First-principles data

r2SCAN gives the Pt-Cu-Ag compound PtCu4Ag (C2/m) a density of 11.73 g/cm³, a mean distance to the nearest neighbour of 2.567 Å, a lattice constant a of 8.878 Å, a lattice constant b of 2.757 Å, a lattice constant c of 7.015 Å and a β of the conventional cell of 113.2 °.
optB88-vdW gives Sr substituting for Cd in rock-salt CdS (Fm-3m) (1 in 16) a substitution energy of -3.3 eV.
rev-vdW-DF2 predicts that a film with its surfaces parallel to the (010) planes of lutetium yttrium oxide LuYO4 (thickness t ≈ 7 Å (ordered-cell indices)) has a theoretical smallest direct gap of 2.542 eV.
MACE-MPA-0 (machine-learned potential) gives the (11-20) facet of cadmium zinc selenide Cd2ZnSe3 (P3m1) (6.3-Å-thick slab) a surface energy of 0.3 J/m2.
HSE03 predicts that Ga-site Cd (site 4 of 6) in Ga6N3P2As (Pm) (1/12 substitution) has a density of states within about 0.4 eV of the Fermi level of 0.067 states/eV per atom.
r2SCAN gives the (110) surface of Mg4Sc5Al (P4/mmm) (9.9 Å film) a surface energy of 1.2 J/m2.
HISS+SOC gives a film with its surfaces parallel to the (100) planes of lanthanum platinum gold silicide LaPtAuSi2 (about 11 Å thick, orientation given in the ordered crystal's axes, with palladium in place of the outermost gold) a theoretical band gap of 0.0 eV.
PET-OMat-S (machine-learned potential) predicts that the vanadium tin oxide VSnO4 (I41md) has a bulk modulus of 196 GPa.
HSE06 gives the scandium bismuth oxide ScBi3O6 (P21/c) a shortest distance between two atoms of 2.136 Å.
HSE06+D3(BJ) gives a neutral missing In atom (site 4 of 7) in ordered In0.875Ga0.125Se0.75S0.25 (P1) (32-atom host supercell, chemical potentials taken from the elemental phases) (remark: doubtful: it includes the strain energy of another functional's geometry) a formation energy of 3.0 eV.
r2SCAN predicts that a neutral Zr antisite on the Hf site in hafnium zirconium gallium antimonide Hf3Zr7Ga3Sb3 (P-62m) (32 atoms per supercell) has a mean outward shift of the defect site's first shell of neighbours of 0.009 Å and a largest shift of a host atom of 0.013 Å.
r2SCAN predicts that RhLaNP (100) (P4/nmm) (5.8-Å-thick slab) has a work function of 2.9 eV.
r2SCAN+rVV10 predicts that Se-site S in ordered Ga1.5Al0.5Se0.5Te2.5 (Cm) (1/5 substitution) has a theoretical widest gap near the Fermi level of 0.818 eV and a theoretical gap between filled and empty levels of 0.818 eV.
r2SCAN predicts that a neutral Y antisite on the Sc site in yttrium scandium indium nitride YScIn2N4 (P2/m) (32-atom host supercell, chemical potentials taken from the elemental phases) has a formation energy of 0.2 eV.
r2SCAN gives the (110) surface of LaPt (Fm-3m) (8.4 Å film) a density of states within about 0.2 eV of the Fermi level of 0.643 states/eV per atom.
Experimentally, ZnSnO3 (R-3) has an optical gap of 3.7 eV (at an unstated temperature, by optical absorption). r2SCAN predicts that ilmenite zinc tin trioxide has a theoretical band gap of 2.2 eV.